Calculated properties

SnReS2Se2 [P3m1] was studied in optB88-vdW, where its atomic volume equals 22.3 Å^3/atom. Within EAM (force field), FeCo2Ni [P4/mmm] (remark: without LO-TO splitting) is found to have a maximum zone-center phonon frequency (no LO-TO splitting) of 310 cm⁻¹. Within HSEsol, iron thiophosphate [C2/m] (remark: not the ground state) is found to have a calculated bandgap of 2.65 eV. BaAl2HfO6 [R3] was studied in PET-OMat-S (machine-learned potential) (remark: without LO-TO splitting), where its maximum zone-center phonon frequency (no LO-TO splitting) equals 679 cm⁻¹. ZrTiO4 [I-4m2] (+3% uniaxial strain along [001], other dimensions held) was studied in rigid-ion Morse (force field), where its frequency of the lowest Γ-point optical mode (negative values denote imaginary frequencies) equals 205.0 cm⁻¹. zinc pyroarsenate [C2/m] was studied in PBE, where its atomic volume equals 12.5 Å^3/atom. Experiment gives Zn2As2O7 (C2/c) a volume of 12.13 Å³/atom (240 K, diffraction). SrCaZrTiO6 [I-4] (+1% uniaxial strain along [100]) was studied in rigid-ion Morse (force field), where its atomic volume equals 12.7 Å^3/atom. Within GFN1-xTB (tight binding), Ti2SeS [Pmm2] (+2.4% biaxial strain in the (010) plane) is found to have an atomic volume of 17.6 Å^3/atom. Within PBE, cubic perovskite KZnF3 [Pm-3m] (-2.4% uniaxial strain along [001]) (remark: without LO-TO splitting) is found to have a maximum zone-center phonon frequency (no LO-TO splitting) of 437 cm⁻¹. Experimentally, unstrained KZnF3 (Pm-3m) has a highest zone-centre phonon of 408.1 cm⁻¹ (single crystal, infrared reflectivity at room temperature). GaAlN2 [P3m1] (+1.5% biaxial strain in the (0001) plane) was studied in PBEsol, where its calculated direct band gap equals 2.650 eV. double perovskite barium zinc tungstate (uniaxial [110] strain of +1.2%) was studied in WC, where its atomic volume equals 13.4 Å^3/atom. Experimentally, unstrained Ba2ZnWO6 (Fm-3m) has a volume of 13.37 Å³/atom (diffraction). Within PBE, CdZnTe2 [P-4m2] (remark: doubtful) is found to have an εs of 12.8. LiAgH2 [R-3m] was studied in PBEsol, where its electron band mass equals 0.14 m_0. Within rSCAN, LaGa6 [Pm-3m] (remark: doubtful: the average over energy may be far from the value at the Fermi level itself, and can even change the other way) is found to have a near-Fermi-level density of states (DOS, window half-width ≈ 0.2 eV) of 1.524 states/eV per atom. Within PW91, a 2D sheet of SnPtS4 is found to have an electron affinity (EA) of 4.95 eV. BaLaTi2O6 [Fm-3m] was studied in SevenNet-0 (machine-learned potential), where its frequency of the lowest Γ-point optical mode (negative values denote imaginary frequencies) equals -147.9 cm⁻¹. SnSiO4 [Pc] was studied in TPSS, where its atomic volume equals 16.2 Å^3/atom. Within PBEsol, Cu3TaSe2S2 [Cmm2] (-1% biaxial strain in the (001) plane) is found to have a unit-cell edge length a of 7.596 Å, a b-axis length of 7.855 Å, a c-axis length of 5.535 Å, a calculated density of 5.970 g/cm^3, a mean nearest-neighbour distance of 2.338 Å and a shortest Se nearest-neighbour distance of 2.438 Å. zinc-blende ZnO was studied in SCAN, where its atomic volume equals 11.8 Å^3/atom. Experiment gives ZnO (P63mc) a volume of 11.90 Å³/atom (298 K, diffraction). ScGa2AlN4 [P3m1] was studied in HSE06, where its calculated bandgap equals 3.55 eV. Sr2HgH6 [I4/mmm] (cell parameters taken from Ba2HgH6) was studied in HSE06, where its calculated direct band gap equals 2.168 eV. Within PBE+D3(BJ), MgSiO3 [R3c] (-0.8% uniaxial strain along [1-100]) is found to have an atomic volume of 8.5 Å^3/atom. Measurements on unstrained MgSiO3 (Pbca) find a volume of 10.42 Å³/atom (diffraction). ZrMoRu2N2 [P4mm] was studied in PBEsol, where its near-Fermi-level density of states (DOS, window half-width ≈ 0.2 eV) equals 0.801 states/eV per atom. Within PET-MAD-S 1.6+D3(BJ) (machine-learned potential), ZrSSe [P3m1] is found to have an atomic volume of 24.1 Å^3/atom.